Within DFT (PBEsol), HfAg₃F₇ (R3m) is found to have an E_form of -2.17 eV per atom. Within SCAN, NaGaAsH (P63mc) (on the lattice of NaGaPH) is found to have a computed energy gap of 1.78 eV. Ni₂Ru₄Lu₅Y (I4/mmm) was studied in DFT (PBEsol), where its mean density of states in a window of roughly ±0.4 eV centred on EF equals 0.550 states/eV per atom. AgVZr₂ (P4/mmm) was studied in r2SCAN meta-GGA, where its E_form equals 0.03 eV per atom. NaCdF3 (R3c) was studied in DFT (PBEsol), where its Hill-averaged shear modulus GH equals 20.30 GPa, its Young's modulus (Voigt–Reuss–Hill average) equals 54.48 GPa, its elastic stiffness coefficient c11 equals 89.82 GPa, its elastic stiffness coefficient c12 equals 50.60 GPa and its elastic stiffness coefficient c13 equals 44.30 GPa. Within PET-OMat-S (machine-learned potential), CdO (Fm-3m) is found to have a mean atomic volume of 13.7 Å³/atom. Experiment gives it a volume of 12.95 Å³/atom (diffraction). TlPd₂Pt (P4/mmm) ((001) plane strained biaxially by +1.6%, remaining dimensions unchanged) was studied in r2SCAN meta-GGA, where its mean nearest-neighbor separation equals 2.875 Å, its minimum first-shell coordination distance d_min of Pd equals 2.875 Å and its longest Pd bond length in the first coordination shell equals 2.954 Å. Within HSE06 hybrid DFT, VNiAs (Pnma) (+2% uniaxial strain along [100]) is found to have a mean atomic volume of 12.8 Å³/atom. Within HSE06 hybrid DFT, Sc3CoGa3Ge2 (P-62m) (+0.75% uniaxial strain along [1-100]) is found to have a computed energy gap of 0.00 eV. Within r2SCAN meta-GGA, CdMgCs₄Ge₂ (C2/m) is found to have a Ge-site bond length averaged over the 2 nearest neighbours of 2.606 Å. Within r2SCAN meta-GGA, PaAsSe (P4/nmm) (remark: doubtful) is found to have a mean atomic volume of 23.0 Å³/atom. BaCaRuAlO6 (F-43m) was studied in HSE06 hybrid DFT (remark: not the ground state), where its mean atomic volume equals 11.5 Å³/atom. Within HSE06 hybrid DFT, TlYbF3 (Pm-3m) (remark: 4f levels left out) is found to have a computed direct gap Eg,dir of 5.696 eV and a median energy of optical transitions of 9.642 eV. Within DFT (PBEsol), Cu₂MoTi₃ (P3̄m1) is found to have a mean atomic volume of 14.4 Å³/atom. Within DFT (PBEsol), MgHF (P4/nmm) is found to have an E_form of -1.77 eV per atom. Within MACE-MPA-0 (machine-learned potential), B20 manganese silicide ([001] axis strained uniaxially by +0.5%) is found to have a mean atomic volume of 11.8 Å³/atom. Measurements on unstrained MnSi (P213) find a volume of 11.82 Å³/atom (diffraction). Within r2SCAN+D4, C13H12N2O2 (P-1) (remark: doubtful) is found to have a harmonic average of the effective mass of holes over crystal directions of 4.328 m₀. Within DFT (PBEsol), CuYSe₂ (C2/m) is found to have a CBM effective mass of 0.69 m₀. Within SevenNet-0 (machine-learned potential), YCaB₂Se₆ (R3̄) (remark: without LO-TO splitting) is found to have a highest phonon wavenumber at q = 0 (without LO–TO splitting) of 685 cm-1. Ni₂FeSe₄ (C2/m) (magnetic ordering: UUD) was studied in r2SCAN meta-GGA, where its magnetic moment per atom equals 0.01 μ_B/atom. MgTaRuIr (F-43m) was studied in DFT (PBEsol), where its Hill-averaged shear modulus GH equals 125.4 GPa, its Young's modulus (Voigt–Reuss–Hill average) equals 319.4 GPa, its elastic stiffness coefficient c11 equals 394.5 GPa, its elastic stiffness coefficient c12 equals 155.1 GPa, its elastic stiffness coefficient c44 equals 129.3 GPa and its Voigt-Reuss-Hill Poisson ratio ν_VRH equals 0.273. C8H8N18O8 (P-1) was studied in PBE0, where its computed energy gap equals 3.71 eV. Ti2MnFe (P4/mmm) (P4/mmm order with 33% unlike pairs) was studied in r2SCAN meta-GGA (remark: doubtful), where its mean atomic volume equals 13.1 Å³/atom. GaCu₂Fe (P4/mmm) (fixed FeNi₂Ga cell) was studied in r2SCAN meta-GGA (remark: doubtful), where its orbital contribution to the magnetic moment of the most magnetic element equals 0.040 Bohr magnetons.